Computed values

According to HSE06@PBE, neutral H in an interstitial position (H_i) in B2Mg3O6 [Pnnm, no. 58] (cell size N_atoms = 44) has a computed largest gap near EF of 3.632 eV, a computed energy gap between occupied and unoccupied states of 2.363 eV, a M_tot per cell of 1 Bohr magnetons and a largest local spin magnetic moment μ_spin of 0.083 Bohr magnetons.
According to MACE-MPA-0 (machine-learned potential), ilmenite nickel(II) titanate [R-3, no. 148] has a volume of 10.4 Å3/atom. Measurements on it find a volume of 10.08 Å³/atom (diffraction).
According to optB86b-vdW, a (100)-oriented AsB3Sb2 surface [Imm2, no. 44] (t_film = 3.6 Å) (remark: doubtful: it includes the strain energy of another functional's geometry) has a surface energy of 1.13 J/m^2.
According to DFT (PBEsol), α-tungsten(VI) oxide [P4/ncc, no. 130] has a volume of 13.5 Å3/atom. Measurements on it find a volume of 13.74 Å³/atom (diffraction).
According to PET-MAD-S 1.6 (machine-learned potential), a neutral missing Ir atom (VIr) in Ag2AuIr [Pmm2, no. 25] (32-atom supercell, referenced to the pure elements) has an energy of formation of 0.06 eV.
According to DFT (PBEsol), a (101)-oriented iron digermanide surface [I4/mcm, no. 140] (t_film = 3.7 Å) (remark: not the ground state) has a vacuum work function of 4.54 eV.
At the r2SCAN meta-GGA level, Ge2HfO8Zr [Cm, no. 8] (remark: doubtful) shows a harmonic average of the effective mass of holes over crystal directions of 2.479 m_e.
According to WC, a (111)-oriented L12 CuNi3 surface (t_film = 10.1 Å) has a largest local spin magnetic moment μ_spin of 0.604 Bohr magnetons.
At the HSE06 hybrid DFT level, ordered ReS1.5Se0.5 [P3m1, no. 156] shows a computed energy band gap of 0.00 eV.
According to PBE0@PBE, an isolated sheet of Sb2SeTe2 [R3m, no. 160] (1-layer slab) has a computed minimum vertical band gap of 1.745 eV. In experiments on bulk Sb2SeTe2 (R-3m), the band gap is 0.34 eV (296 K, optical transmission).
According to DFT (PBEsol), a Sb atom occupying a Sn lattice site (SbSn) (site 3 of 5) in ordered Sn0.5Ge0.4Si0.1 [Cm, no. 8] (1 of 15 replaced) has an a-axis lattice constant of 7.482 Å, a lattice parameter b of 4.316 Å, a lattice constant c of 17.85 Å, an avg. dopant–NN distance (4 neighbors) of 2.818 Å and a relative variation of the volume per atom of 0.739 %.
At the PBE+D3(BJ) level, ordered Cd0.5Zn0.5S [R3m, no. 160] (remark: doubtful: it includes the strain energy of another functional's geometry) shows an E_form of -0.73 eV atom⁻¹.
At the DFT-LDA level, PbGeCSi [R3m] shows a DOS near EF (about ±0.4 eV) of 0.104 states/eV per atom.
At the DFT (PBEsol) level, the (101) surface of CdIn2Se4 [I-42m] (10.4 Å film) shows a ⟨dNN⟩ of 2.541 Å, an extent of the slab's atomic coordinates along the surface normal of 9.448 Å and a shortest interatomic distance of 2.467 Å.
At the r2SCAN+rVV10 level, a Ge atom occupying an As lattice site (GeAs) (site 5 of 6) in AlAs3In2 [P3m1, no. 156] (1 of 24 replaced) (remark: doubtful: the moment doesn't fit the electron count, so bands are partly filled on this k-mesh) shows a M_tot per cell of 0.556 Bohr magnetons and a largest local spin magnetic moment μ_spin of 0.088 Bohr magnetons.
At the SevenNet-l3i5 (machine-learned potential) level, a S atom occupying a Cl lattice site (SCl) (next to 6 K) in Cl3K2Na [P-3m1, no. 164] (1 of 12 replaced) shows a substitutional energy of 3.22 eV.
According to DFT (PBE), a (100)-oriented La4N2S3 surface [Pnnm, no. 58] (t_film = 10.2 Å) has a VBM depth below vacuum of 4.29 eV.
According to r2SCAN meta-GGA, an In atom occupying a Zn lattice site (InZn) in ordered Mg0.75Zn0.25S [P-6m2, no. 187] (1 of 4 replaced) (remark: doubtful: it includes the strain energy of another functional's geometry) has a substitutional energy of 1.11 eV.
At the r2SCAN meta-GGA level, an Y atom occupying a La lattice site (YLa) in KLaS4Si [P2_1/m, no. 11] (1 of 4 replaced) shows a substitutional energy of 0.46 eV.
According to DFT (PBEsol), P substituting for O (site 3 of 8) in Hf2TiVO8 [Pm] (1 in 16) has a M_tot per cell of 1 Bohr magnetons and a largest local spin magnetic moment μ_spin of 0.614 Bohr magnetons.
At the SevenNet-0 (machine-learned potential) level, a (100)-oriented alpha-cadmium sulphate surface (t_film = 16.3 Å) shows a surface energy of 0.30 J/m^2.
At the MACE-MPA-0 (machine-learned potential) level, a neutral missing Ti atom (VTi) in ordered Zr0.5Ti0.5O2 [I-4m2, no. 119] (30-atom supercell, referenced to the pure elements) shows an energy of formation of 13.72 eV.
According to DFT-LDA, a Te atom occupying a S lattice site (TeS) in zirconium monosulfide [P4/nmm, no. 129] (1 of 16 replaced) has a substitutional energy of 2.45 eV.
According to DFT (PBEsol), a (110)-oriented L10 NiPt surface (t_film = 5.7 Å) has a DOS near EF (about ±0.2 eV) of 1.682 states/eV per atom, a spin polarization near the Fermi level of -43.54 % and a largest local spin magnetic moment μ_spin of 0.882 Bohr magnetons.
According to DFT (PBE), Ga substituting for Ge (site 2 of 2) in GeSi2N4 [Pm] (1 in 4) (remark: doubtful: the moment doesn't fit the electron count, so bands are partly filled on this k-mesh) has a computed largest gap near EF of 3.502 eV and a computed energy gap between occupied and unoccupied states of 0.000 eV.
According to r2SCAN meta-GGA, Hf substituting for W in NbWCN [Pmm2] (under -4.5% of biaxial strain in the (010) plane (on the ordered crystal's own axes), 1 in 8) has a DOS near EF (about ±0.4 eV) of 0.184 states/eV per atom.
At the r2SCAN meta-GGA level, CdMgO4Zn2 [Pm, no. 6] shows a harmonic average of the effective mass of holes over crystal directions of 0.663 m_e and an energy relative to the composition-weighted average of MgZn3O4 and MgCd3O4 in their Amm2 forms of 21.30 meV per atom.
At the DFT (PBEsol) level, an Y atom occupying a Ca lattice site (YCa) in calcium magnesium silicide [Pnma, no. 62] (1 of 8 replaced) shows an a-axis lattice constant of 7.302 Å, a lattice parameter b of 4.385 Å, a lattice constant c of 8.295 Å, an avg. dopant–NN distance (11 neighbors) of 3.218 Å and a relative variation of the volume per atom of -0.844 %.
At the MACE-MPA-0+D3(BJ) (machine-learned potential) level, a (11-20)-oriented delafossite copper indium oxide surface (t_film = 6.7 Å) shows a surface energy of 1.10 J/m^2.
According to DFT (PBE), a (100)-oriented t-zirconium dioxide surface (t_film = 5.4 Å) has a VBM depth below vacuum of 4.95 eV.
At the PET-OMAD-S (machine-learned potential) level, the (0001) surface of C40 NbSi2 [P6422] (11.0 Å film) shows a surface energy of 2.13 J/m^2.
At the PBE+D3(BJ) level, a sheet of CdZnCl4 [P2/m] (1 layer) shows a VBM depth below vacuum of 7.83 eV.